DFT-HSE06 predicts that MoSnSe4 (space group Cm, monoclinic) (remark: doubtful: it includes the strain energy of another functional's geometry) has a formation energy of -0.23 eV per atom. DFT-PBEsol predicts that RbAgC2 (space group P4/mmm) has a formation energy of 0.44 eV per atom. DFT-r2SCAN gives Ge5Si2C (space group P3m1, trigonal) (-1.5% uniaxial strain along [11-20]) a lattice constant a of 3.789 Å, a lattice constant c of 12.45 Å, a density of 4.675 g/cm³, a mean distance to the nearest neighbour of 2.222 Å, a shortest distance from Ge to its first shell of neighbours of 2.241 Å and a longest distance from Ge to its first shell of neighbours of 2.461 Å. AM05 predicts that Ru2SrSiP (space group I4mm, tetragonal) has a formation energy of -0.80 eV per atom. DFT-PBEsol gives Al2Ag2Mg (space group C2/m, monoclinic) (+3.6% biaxial strain in the (001) plane) (remark: without LO-TO splitting) a highest zone-center phonon frequency of 298 cm⁻¹. DFT-PBEsol gives Bi2BeCs4 (space group R-3m, rhombohedral) (remark: doubtful) a mean electronic relative permittivity of 5.617 and a long-wavelength refractive index (mean over directions) of 2.370. SevenNet-l3i5 (machine-learned potential) gives Al5Ga2P4Sb3 (space group R3m, rhombohedral) a volume of 24.4 Å³ per atom. GW (G0W0@PBE) predicts that TaCu3Se4 (space group P-43m, cubic) (on the lattice of Cu3AsSe4) has a theoretical band gap of 0.79 eV. Experiment gives unstrained TaCu3Se4 (P-43m) a band gap of 2.36 eV (powder, optical measurement). DFT (LDA) gives TiP-type ZrAs (space group P63/mmc) (started as P63/mmc) a volume of 19.4 Å³ per atom. In experiments on ZrAs (P63/mmc), the volume is 20.16 Å³/atom (diffraction). DFT-PBEsol gives SnAg4In (space group C2/m, monoclinic) (on the lattice of AuAg4Sn) a density of states within about 0.2 eV of the Fermi level of 0.288 states/eV per atom. WC predicts that CdBeSe2 (space group P-4m2, tetragonal) (+1% biaxial strain in the (001) plane, other dimensions held) has a theoretical smallest direct gap of 1.410 eV. DFT-PBEsol predicts that Rb2CdF4 (space group I4/mmm) has a mean electron effective mass of 0.51 electron masses. r2SCAN+rVV10 gives L12 Al3Zr a density of states within about 0.2 eV of the Fermi level of 0.433 states/eV per atom and a mean Fermi velocity of 7.523 10⁵ m/s. DFT (LDA) gives CuHf3N4 (space group Pm-3m) a density of states within about 0.2 eV of the Fermi level of 0.283 states/eV per atom. DFT-HSE06 gives AlGa2N3 (space group I-4m2, tetragonal) (at 7.5 GPa) a theoretical band gap of 4.04 eV. When AlGa2N3 (alloy, P63mc) is measured, the band gap is 4.09 eV (film, photoluminescence peak). SevenNet-0 (machine-learned potential) predicts that ScYO2 (space group R-3m, rhombohedral) (at 12 GPa) has a volume of 15.3 Å³ per atom.